hybrid DFT (HSE06) predicts that rhombohedral AgSn₃SbTe₅ (R3m, #160) has a calculated band gap of 0.35 eV.
r²SCAN, averaged at 300 K predicts that monoclinic MnCr₂Se₄ (C2/m, #12) has a mean hole mass of 0.77 mₑ.
a learned potential, at 300 K with vibrations, on a structure that the potential relaxed and DFT didn't predicts that rhombohedral LuNbC₂ (R3̄m, #166) has a volume at 300 K with vibrations by a learned potential of 12.57 Å³ per atom.
DFT (r2SCAN) gives trigonal BaTl₂H₂ (P3̄m1, #164) a density of 8.06 g/cm³, an energy above competing phases of 82 meV/atom, a cohesive energy of 2.48 eV/atom and a states at Fermi level of 0.05 per eV per atom.
DFT (r2SCAN) predicts that monoclinic Be₂Sb₂O₅ (C2/c, #15) (remark: without LO-TO splitting) has a top optical phonon of 950 cm⁻¹.
DFT (r2SCAN) gives cubic Pb₂GaF₇ (Fm3̄m, #225) an electronic permittivity of 5.19, a lowest optical vibration at Γ of -200 cm⁻¹ and a highest vibration at Γ, with the longitudinal shift of 618 cm⁻¹.
DFT (r2SCAN) gives orthorhombic ScCoSn (Pnma, #62) an energy of formation of -0.38 eV per atom.
DFT (PBEsol) predicts that orthorhombic Zr₃HgAl (Cmmm, #65) has a density of 8.24 g/cm³ and a states at Fermi level of 0.71 per eV per atom.
DFT (PBEsol) predicts that cubic LuH₂ has a resistivity at 300 K of 11.6 μΩ cm. As measured, LuH2 (Fm-3m) has a resistivity of 9.3 μΩ cm (cubic fluorite, 295 K, four-probe resistivity).
hybrid DFT (HSE06) predicts that trigonal YCuSe₂ (P3m1, #156) has a calculated band gap of 2.10 eV.
DFT (r2SCAN) gives orthorhombic RbCuTiTe₃ (C222₁, #20) a volume of 34.1 Å³ per atom.
DFT (r2SCAN) predicts that monoclinic K₂TaNbO₆ (Cm, #8) (NM calculation) has an energy of formation of -2.85 eV per atom.
r²SCAN, of the electrons alone gives LiSrBi (Pnma) a birefringence of 0.066 and a refractive index of 3.150.
Boltzmann equation in PET-MAD, on a structure that the potential relaxed and DFT didn't predicts that trigonal BeAuScS₃ (P3̄m1, #164) (temperature: 300) has a share of the lattice thermal conductivity that is tunnelling between modes at 300 K by the Boltzmann equation in a learned potential of 1 %, a share of the heat-carrying phonons' scattering that is by four-phonon collisions at 300 K by the Boltzmann equation in a learned potential of 8 % and a free path beyond which half of the heat is carried at 300 K by the Boltzmann equation in a learned potential of 32.5 nm.
DFT (r2SCAN) predicts that Rb3Co2H9 (R3m) has a highest vibration at Γ, without the longitudinal shift of 1895 cm⁻¹, a frequency of the strongest infrared line of 1825 cm⁻¹, a share of the strongest infrared line in the strength of all of 25 %, a strength of the strongest infrared line of 1896 km/mol per formula unit and a strength per volume of all the infrared lines of 37.59 km/mol per Å³.
linear response in PBEsol gives tetragonal ThIr₃P (I4mm, #107) an electron-phonon coupling λ of 0.45.